Computed values

Calculations on NbAs2 (C2/m) with N12 yield a theoretical energy band gap of 0.00 eV. Measurements on it find a band gap of 0 eV (a metal, no gap).
With SevenNet-l3i5 (machine-learned potential), we obtain for Ti3W5 (C2) a lowest optical phonon frequency at Γ (imaginary shown as negative) of 94.63 cm-1.
With DFT (PBEsol), we obtain for reidite-type hafnium(IV) silicate (remark: without LO-TO splitting) a highest-frequency Γ mode without LO–TO splitting of 886 cm-1. Measurements on HfSiO4 (I41/amd) find a highest zone-centre phonon of 1022 cm⁻¹ (powder, Raman spectroscopy).
Calculations on Br6PdSe2 (P-1, no. 2) (at p = 3 GPa) with optB88-vdW yield a theoretical minimum direct band gap of 1.044 eV.
Calculations on Fe6ZnGe (P4/mmm) with AM05 yield a density of electronic states g(E) within roughly 0.2 eV on either side of the Fermi level of 0.503 states/eV per atom, a spin polarization ratio near the Fermi energy of -36.67 % and a largest single-site spin moment (m_max) of 2.444 μB.
Calculations on CaGa2Ni2Sc (P-3m1, no. 164) with DFT (PBEsol) yield a bulk elastic modulus of 78 GPa.
With r2SCAN meta-GGA, we obtain for LaPd4Cu (Cmmm) an average volume per atom of 17.8 Å^3/atom.
Calculations on Ir7Ga (Fm-3m) with r2SCAN meta-GGA yield a D_calc of 20.73 g/cc, an average nearest-neighbor distance ⟨dNN⟩ of 2.716 Å, an a of 7.683 Å and an Ir-site bond length averaged over the 12 nearest neighbours of 2.716 Å.